Within optB86b-vdW, YNi2Mg3 (P6/mmm) is found to have a density of states within about 0.2 eV of the Fermi level of 0.617 states/eV per atom.

Within GGA-PBEsol, SnTaO3 (C2) (-0.8% biaxial strain in the (100) plane) is found to have a volume of 16.5 Å³ per atom. When unstrained SnTaO3 (Pm-3m) is measured, the volume is 11.68 Å³/atom (diffraction).

Within MACE-MPA-0 (machine-learned potential), FeY₆O₁₂ (R3̄) is found to have a volume of 13.7 Å³ per atom.

AlZnSbSe (R3m) (lattice parameters set to CdAlSbSe values) was studied in PET-OMat-S (machine-learned potential) (remark: doubtful: a control may not isolate what it is meant to, or may not be quite as described), where its shear modulus (Hill average) equals 22.70 GPa, its Young's modulus (Hill average) equals 54.04 GPa, its elastic constant C11 equals 59.40 GPa, its elastic constant C12 equals 14.75 GPa, its elastic constant C13 equals 10.13 GPa and its elastic constant C44 equals 20.77 GPa.

Cd₃Ag₂Au₄ (C2/m) (-0.8% equibiaxial strain in (010)) was studied in r²SCAN, where its volume equals 18.6 Å³ per atom.

Hf₄B₂GeZn (P6̄m2) (lattice parameters set to Hf₄C₂GeZn values) was studied in r²SCAN, where its density of states within about 0.2 eV of the Fermi level equals 0.504 states/eV per atom.

Within AM05, VBaO₂H (P4/mmm) is found to have a formation energy of -2.04 eV per atom.

Al₃Pt₂SrBa (Cm) was studied in PET-OMat-S (machine-learned potential), where its volume equals 23.5 Å³ per atom.

Y2CoCuO6 (R-3) was studied in r²SCAN, where its formation energy equals -2.45 eV per atom.

Bi₂AsSe₂ (C2/m) was studied in r²SCAN (remark: doubtful: it includes the strain energy of another functional's geometry), where its formation energy equals -0.28 eV per atom.

ordered CuTe₀.₅S₀.₅ (Cmc2₁) was studied in r²SCAN, where its volume equals 20.7 Å³ per atom.

BiAgCs₂Br₆ double perovskite (+2% equibiaxial strain in (111)) was studied in HSE06@PBE, where its computed band gap equals 2.03 eV. Measurements on unstrained BiAgCs2Br6 (cubic double perovskite, Fm-3m) find a band gap of 2.05 eV (powder, UV-Vis absorption).